Hg2SnSe4 (I-4): calculated and measured properties

Lattice constant c: measured: 11.55 Å (thiogallate (defect chalcopyrite)); 11.558 Å; 11.557 Å (thiogallate (defect chalcopyrite)) | calculated: DFT-LDA 11.38 Å